Simulation summary

At the r2SCAN+U level, perovskite LuMnO3 shows a site magnetic moment (max.) of 3.34 Bohr magnetons, a saturation magnetic polarisation Js of 0.85 T and an energy of the lowest non-ferromagnetic order relative to the ferromagnetic state of 4 meV per magnetic atom. Experiment gives LuMnO3 (Pnma) an ordered moment of 3.37 μB (for Mn, 8 K, neutron powder diffraction). According to r2SCAN meta-GGA, monoclinic Gd3BiO3 (C2/m) has a site magnetic moment (max.) of 6.86 Bohr magnetons, a saturation magnetic polarisation Js of 0.00 T and an energy of the lowest non-ferromagnetic order relative to the ferromagnetic state of -9 meV per magnetic atom. At the r2SCAN meta-GGA level, orthorhombic V2RuPt (Cmmm) shows a site magnetic moment (max.) of 0.88 Bohr magnetons, a saturation magnetic polarisation Js of 0.00 T and a magnitude of the spin polarization at the Fermi level of 0.00 %. At the r2SCAN meta-GGA level, tetragonal TiTaSi (I4/mmm) shows a site magnetic moment (max.) of 0.33 Bohr magnetons, a saturation magnetic polarisation Js of 0.00 T, a magnitude of the spin polarization at the Fermi level of 0.00 % and an energy of the lowest non-ferromagnetic order relative to the ferromagnetic state of -8 meV per magnetic atom. At the r2SCAN+U level, trigonal Ba5Cr5O14 (P-3m1) shows a site magnetic moment (max.) of 2.33 Bohr magnetons, a saturation magnetic polarisation Js of 0.00 T and an energy of the lowest non-ferromagnetic order relative to the ferromagnetic state of -77 meV per magnetic atom. In experiments on it, the ordered moment is 0.9 μB (5-layer polytype, for Cr, 5 K, neutron powder diffraction). At the r2SCAN meta-GGA level, orthorhombic KO2 (Immm) (remark: the magnetic order is undecided) shows a site magnetic moment (max.) of 0.32 Bohr magnetons, a saturation magnetic polarisation Js of 0.23 T and an energy of the lowest non-ferromagnetic order relative to the ferromagnetic state of 3 meV per magnetic atom. At the r2SCAN meta-GGA level, ZrMoO4 (Cmmm) (remark: the magnetic order is undecided) shows a site magnetic moment (max.) of 1.14 Bohr magnetons, a saturation magnetic polarisation Js of 0.32 T, a magnitude of the spin polarization at the Fermi level of 100 % and an energy of the lowest non-ferromagnetic order relative to the ferromagnetic state of 1 meV per magnetic atom. At the r2SCAN+U level, orthorhombic Ba2CeMnO5 (Imma) shows a site magnetic moment (max.) of 3.86 Bohr magnetons, a saturation magnetic polarisation Js of 0.00 T and an energy of the lowest non-ferromagnetic order relative to the ferromagnetic state of -58 meV per magnetic atom.